At the revPBE level, cubic perovskite PbSnO3 (Pm-3m) shows a calculated smallest direct gap of 2.470 eV. Experimentally, PbSnO3 (Fd-3m) has a band gap of 2.8 eV (powder, UV-vis diffuse reflectance).
According to r²SCAN+D3(BJ), Al3B3N4P2 (No. 38) (remark: doubtful: it includes the strain energy of another functional's geometry) has an energy of formation of -0.42 eV/atom.
At the DFT-PBE level, Co12ZnAl3 (No. 123) shows an energy of formation of -0.11 eV/atom.
According to AM05, PtNi2 (No. 164) has an energy of formation of 0.03 eV/atom.
At the DFT (LDA) level, AgBiAsI (No. 160) (remark: doubtful) shows a shear modulus (Hill average) of 12.66 GPa, a Young's modulus (Hill average) of 35.00 GPa, an elastic constant C11 of 77.96 GPa, an elastic constant C12 of 42.83 GPa, an elastic constant C13 of 39.21 GPa and an elastic constant C33 of 55.34 GPa.
At the DFT-PBE level, Pt2Ge (No. 194) (remark: doubtful: it includes the strain energy of another functional's geometry) shows an energy of formation of -0.18 eV/atom.
According to DFT (r2SCAN), L12 Fe3Pt (No. 221) (under 6 GPa) has a net moment of 2.30 μB/atom. Experimentally, Fe0.75Pt0.25 (Pm-3m) at ambient pressure has a saturation moment per atom of 2.15 μB.
According to PET-OMat-S (machine-learned potential), TaNbC2 (No. 187) (remark: without LO-TO splitting) has a top optical phonon of 655 cm-1.
At the DFT (LDA) level, W2SSeTe2 (No. 156) ((0001) biaxial strain, ε = -3%) shows a volume of 20.0 Å³/atom.
At the DFT-PBE level, TaW (P4/nmm) shows a volume of 17.1 Å³/atom.
According to PET-MAD-S 1.6 (machine-learned potential), SnGeSi6 (R3m) has a shear modulus (Hill average) of 45.19 GPa, a Young's modulus (Hill average) of 113.5 GPa, an elastic constant C11 of 143.5 GPa, an elastic constant C12 of 48.59 GPa, an elastic constant C13 of 40.06 GPa and an elastic constant C33 of 152.7 GPa.
According to DFT-PBEsol, IrCo2Pt (C2/m) (+2% biaxial strain in the (001) plane) has a density of states within about 0.2 eV of the Fermi level of 1.261 states/eV per atom, a mean Fermi velocity of 3.100 10⁵ m/s, a spin polarisation near the Fermi level of -33.09 %, a largest spin moment on one atom of 1.807 μB and a mean in-plane stress, positive in tension of 8.161 GPa.
At the PBE0 level, Mn3TeO6 (manganese orthotellurate) (No. 148) (remark: not the ground state) shows a largest spin moment on one atom of 4.578 μB.
At the GFN1-xTB (tight binding) level, HfSi5N8 (No. 82) (remark: without LO-TO splitting) shows a top optical phonon of 855 cm-1.
At the DFT-PBEsol level, Te2SiO6 (No. 14) shows a mean distance from the Si site to its 6 nearest neighbours of 1.793 Å.
According to PW91+SOC, rock salt rubidium bromide (under 1 GPa) has a mean electron mass of 0.37 m_e.
At the GLLB-SC level, HfZr3O8 (No. 25) shows a mean electron mass of 1.07 m_e.
According to DFT (r2SCAN), SrTiNi2Zn (No. 38) ((001) biaxial strain, ε = +1%) has a longest distance from Sr to its first shell of neighbours of 3.345 Å and a strain normal to the (001) plane of -0.981 %.
According to DFT (LDA), Ca2SbH (No. 187) (under 6 GPa) has a mean electron mass of 1.03 m_e.
According to DFT-PBEsol, HfRuSi (F-43m) has a lowest optical phonon at the zone centre (negative if imaginary) of 159.0 cm⁻¹.
According to hybrid DFT (HSE06), copper(I) bromide-IV (No. 129) has a calculated band gap of 1.65 eV. In experiments on CuBr (cubic, F-43m), the band gap is 2.94 eV (293 K).
According to SevenNet-l3i5 (machine-learned potential), BAl3AsSb3 (No. 160) has a bulk modulus of 59 GPa.
According to DFT (r2SCAN), CaHf2O5 (No. 63) has a mean electron mass of 0.80 m_e.
At the PBE0@PBE level, SrZrO3 (R3m) shows a calculated smallest direct gap of 6.450 eV.
According to DFT-PBE, Hg4SnSe4Te (No. 160) (at the lattice parameters of Cd4SnSe4Te) (remark: doubtful) has a density of states within about 0.2 eV of the Fermi level of 0.302 states/eV per atom.
At the revPBE level, O3-NaCoO2 (R-3m) shows a hole mass (harmonic mean over directions) of 4.591 m_e.
According to DFT-PBEsol, BaCa2F6 (No. 164) ((0001) biaxial strain, ε = +1.6%) has a strain normal to the (0001) plane of -1.412 %.
At the PBE+U level, ZrTaF6 (No. 225) shows a density of states within about 0.2 eV of the Fermi level of 0.880 states/eV per atom.
At the PBE+D2 level, VZn3 (No. 221) shows a density of states within about 0.2 eV of the Fermi level of 0.472 states/eV per atom and a mean Fermi velocity of 3.737 10⁵ m/s.
According to MACE-MPA-0 (machine-learned potential), NaBiSe2 (No. 160) has a volume of 35.3 Å³/atom.
At the PET-OMat-S (machine-learned potential) level, TeMoS6 (No. 123) (under 4 GPa) shows a volume of 27.5 Å³/atom.
At the SCAN level, NaNbO2S (No. 123) (under 10 GPa) shows a calculated smallest direct gap of 1.284 eV.